formula	space group	case	theory	remark	result	measured
trigonal Pt2Al3	P-3m1	-1.2% [0001] uniaxial strain	PBEsol	-	calculated band gap 0.0 eV	-
triclinic copper(II) metavanadate	P-1	-1% [001] uniaxial strain	HSE06	-	cell parameter a 3.606 angstrom; unit-cell parameter b 5.065 angstrom; c 6.727 angstrom; theoretical density 3.697 g/cm^3; ⟨d_NN⟩ 1.719 angstrom; minimum first-shell distance around O 1.629 angstrom	CuV2O6 (P-1): a = 3.543 Å (diffraction, on the paper's own axes)
C4H12F4O2Se2Sn2	P-1	at 1 GPa	rVV10	-	lowest ω_opt(Γ) (< 0 if imaginary) 57.34 1/cm	-
cubic Na2AgRhCl6	Fm-3m	-	LDA	doubtful: it includes the strain energy of another functional's geometry	formation energy from the elements -1.2 eV atom⁻¹	-
ZrTiGe2O8	I-4	-1.2% biaxial strain in the (001) plane	HSE06	-	calculated direct gap E_g,dir 4.569 eV; energy relative to the unstrained structure 4.605 meV atom⁻¹; ⟨σ_∥⟩ (tension positive) -6.285 GPa	-
C2H6Br5SeTa	Cmc21	+1.6% biaxial strain in the (100) plane, other dimensions held	rVV10	-	orientationally averaged effective hole mass (harmonic average) 2.455 mₑ; energy relative to the unstrained structure 0.840 meV atom⁻¹; ⟨σ_∥⟩ (tension positive) 0.420 GPa	-
tetragonal Ba2Pt3CuSn4	P-4m2	-	r2SCAN	-	formation energy from the elements -0.7 eV atom⁻¹	-
CaCoF5	C2/m	-1% biaxial strain in the (001) plane	HSE06	-	calculated band gap 4.4 eV	-